## orthorhombic CdPb₃S₄ [Pmmm], -1% biaxial strain in the (001) plane
r2SCAN results
mean atomic volume: 24.8 A^3/atom

## monoclinic silicon(IV) oxide [C2/c]
PBEsol results
mean atomic volume: 14.9 A^3/atom
experimental value: volume 17.22 Å³/atom (diffraction)